Simulation summary

Crystal & Symmetry & Case & Functional & Remark & Result & observed \\
\hline
rhombohedral intermetallic GdYPt2Sn2 & R3m & at the lattice parameters of GdYPt2Bi2 & HSE06 & - & magnetization M 1.31 μ_B/atom & - \\
InGa3Se3S & P3m1 & - & optB86b-vdW & - & electron effective mass m* 0.11 mₑ & - \\
trigonal TiSeS & P-3m1 & under uniaxial strain of +1.6% in the [11-20] direction & PBE+D3(BJ) & - & mean lateral strain ε_lat -0.303 % & - \\
trigonal GeSi2C3 & P3m1 & - & r²SCAN+rVV10 & - & unit-cell parameter a 2.805 Å; unit-cell parameter c 10.23 Å; calculated density 3.925 g/cc; average nearest-neighbor distance ⟨dNN⟩ 1.810 Å & - \\
monoclinic ordered Mg0.5Hg0.25Zn0.25Te & Cm & - & PET-OMat-S (machine-learned potential) & - & Voigt–Reuss–Hill shear modulus 14.00 GPa; E_Hill 37.10 GPa & - \\
rhombohedral intermetallic K2Mg3Ga3 & R3m & - & PW91 & - & volume 24.7 Å³/atom & - \\
antiperovskite RhFe3N & - & - & revPBE & - & near-Fermi-level density of states (DOS, window half-width ≈ 0.2 eV) 0.776 states/eV per atom; spin polarization near the Fermi level -53.77 %; largest single-site spin moment (m_max) 2.698 μB & - \\
monoclinic ordered Ge0.4Si0.6 & C2/m & (001) biaxial strain, ε = -1.2% & Tersoff (force field) & - & volume 20.7 Å³/atom & - \\
tetragonal ordered In0.5Al0.5P & P-4m2 & (001) biaxial strain, ε = -0.5% & GLLB-SC & - & calculated Eg^dir 2.791 eV & In0.5Al0.5P (alloy, F-43m): smallest direct gap = 2.69 eV (film, 5 K) \\
chalcopyrite AgInSe2 & I-42d & +2% biaxial strain in the (001) plane & LDA & - & E_strained − E_unstrained 2.920 meV/atom; average in-plane normal stress (+ tensile, − compressive) 0.870 GPa & - \\
trigonal Al3Ga3As5Sb & P3m1 & (10-10) biaxial strain, ε = -1.5% & GFN1-xTB (tight binding) & - & E_strained − E_unstrained 3.498 meV/atom; average in-plane normal stress (+ tensile, − compressive) -1.630 GPa & - \\
RbKAl2H8 & Cmmm & - & PBEsol & - & formation energy -0.18 eV/atom & - \\
trigonal GeSi3C3Sn & P3m1 & - & rVV10 & - & volume 14.6 Å³/atom & - \\
Hf4ZrN5 & Immm & - & r²SCAN & - & unit-cell parameter a 3.199 Å; lattice constant b 4.527 Å; unit-cell parameter c 16.02 Å; calculated density 12.53 g/cc; average nearest-neighbor distance ⟨dNN⟩ 2.244 Å; shortest Hf–X distance (X in the first shell) 2.221 Å & - \\
rutile GeO2 & P42/mnm & +1.5% shear strain between [110] and [001] & rigid-ion Morse (force field) & - & E_strained − E_unstrained 1.116 meV/atom; shear component of the stress tensor 2.536 GPa & - \\
NiSBr & - & nanosheet & HSE06 & doubtful: this k-mesh is coarse for a metal & E_vac − EF 5.52 eV & - \\
LiBaCl3 & Pm-3m & - & PBE0@PBE & - & calculated Eg^dir 6.398 eV & - \\
GaB4P5 & Cm & +2.4% biaxial strain in the (001) plane & PET-OMat-S (machine-learned potential) & - & E_strained − E_unstrained 13.48 meV/atom; average in-plane normal stress (+ tensile, − compressive) 6.510 GPa & - \\
orthorhombic hafnium iridium rhodium arsenide HfIr3Rh3As4 & Amm2 & - & PBE & - & distance from iridium to the furthest atom in its first coordination sphere 2.955 Å & - \\
trigonal hafnium tin sulfide HfSnS4 & P-3m1 & under 1 GPa pressure & PBE+D3(BJ) & without LO-TO splitting & ω_max(Γ) 360 cm⁻¹ & - \\
C15 HfCo2 & Fd-3m & +3% uniaxial strain along [001] & PBE & - & magnetization M 0.45 μ_B/atom & - \\
FeB-type TiSi & Pnma & - & PBEsol & - & volume 14.5 Å³/atom & - \\
AlB2As3 & P-3m1 & at 1 GPa & PBE+D3(BJ) & - & volume 15.9 Å³/atom & - \\
cubic intermetallic Au3Cd & Pm-3m & - & optB88-vdW & - & calculated electronic band gap 0.00 eV & - \\